First-principles data

Sr<sub>8</sub>Fe<sub>2</sub>Sb<sub>2</sub>S<sub>7</sub> [C2/m] | r2SCAN+rVV10 | net moment: 0.0 μB per atom
YOs<sub>3</sub>B<sub>2</sub> [Imma] | DFT-r2SCAN | density: 14.15 g/cm³ | energy above competing phases: 81 meV/atom | cohesive energy: 7.18 eV/atom | states at Fermi level: 0.49 per eV per atom
Li<sub>2</sub>Ca<sub>3</sub> [R-3m] | r2SCAN+rVV10 | net moment: 0.0 μB per atom
La<sub>2</sub>CuO<sub>3</sub>F<sub>2</sub> [Cccm] | DFT-r2SCAN | calculated band gap: 0.8 eV
WMo2Te6 [Cm] | r2SCAN+rVV10 | energy of formation: -0.2 eV per atom
TiNiGa [P-62m] | DFT-r2SCAN | net moment: 0.1 μB per atom
Na<sub>2</sub>TiO<sub>3</sub> [C2/c] | G0W0 from r2SCAN | calculated excess of the least direct gap over the band gap by G0W0, before the exciton: 0.10 eV
Mn<sub>3</sub>FeBeB<sub>3</sub> [Pm] | DFT-r2SCAN | largest atomic moment: 2.32 μB | size of the spin polarisation at Fermi level: 20 % | lead of parallel spins over the best other order: 104.5 meV per magnetic atom
AgCoCl3 [C2221] | r2SCAN+rVV10 | largest atomic moment: 2.47 μB | magnetisation: 0.00 T | lead of parallel spins over the best other order: -16.6 meV per magnetic atom
Cs2NaYCl6 [Fm-3m] | DFT-PBE | density: 3.02 g/cm³ | energy above competing phases: -19 meV/atom | cohesive energy: 3.72 eV/atom
Sr3Al2As3P [C2] | r2SCAN+rVV10 | calculated band gap: 1.5 eV
V<sub>2</sub>B [Cmcm] | DFT-r2SCAN | density: 5.96 g/cm³ | cohesive energy: 5.78 eV/atom | states at Fermi level: 0.635 per eV per atom
Cs<sub>2</sub>RbAlBr<sub>6</sub> [Fm-3m] | r2SCAN+rVV10 | net moment: 0.0 μB per atom
TlNbF<sub>6</sub> [R-3m] | DFT-r2SCAN | density: 5.06 g/cm³ | energy above competing phases: -40 meV/atom | cohesive energy: 4.82 eV/atom
SrBeF<sub>4</sub> [I4<sub>1</sub>/a] | DFT-PBE | net moment: 0.0 μB per atom
MgB<sub>4</sub>N<sub>4</sub> [P-3m1] | DFT-PBE | bulk modulus: 283 GPa
Cr3O8 [P-1], element: Li | r2SCAN+U | mean binding energy of Li in the voids: 4.99 eV per atom | mean voltage on filling with Li: 4.99 V | swelling on filling with Li: -6.8 % | energy above rivals once filled with Li: -14 meV per atom | mean voltage of filling it with Li: 4.99 V
La<sub>3</sub>NS<sub>3</sub> [Pnma], start: r²SCAN | G0W0 from r2SCAN | least direct gap by G0W0 from r2SCAN: 2.40 eV | excess of the least direct gap over the band gap by G0W0 from r2SCAN: 0.04 eV
cubic perovskite BaZrS<sub>3</sub> | QSGW | least direct gap by QSGW: 2.16 eV [experimental value: BaZrS3 (Pnma): band gap 1.92 eV (single crystal, 295 K, band-to-band photoluminescence)]
rock-salt BaTe | r2SCANh | energy of formation: -2.2 eV per atom [experimental value: formation enthalpy -266 kJ/mol (NaCl type (B1), 298 K)]
Rb<sub>2</sub>HgO<sub>2</sub> [I4/mmm] | r2SCAN+rVV10 | shear modulus: 13 GPa | Young's modulus: 35 GPa
KBiF6 [P-31c] | DFT (LDA) | net moment: 0.0 μB per atom
Na2CuF6 [P42/mnm] | DFT-r2SCAN | density: 3.16 g/cm³ | energy above competing phases: 26 meV/atom | cohesive energy: 3.36 eV/atom
Sc<sub>2</sub>RuB<sub>6</sub> [P6/mmm] | DFT-PBE | volume: 9 Å³ per atom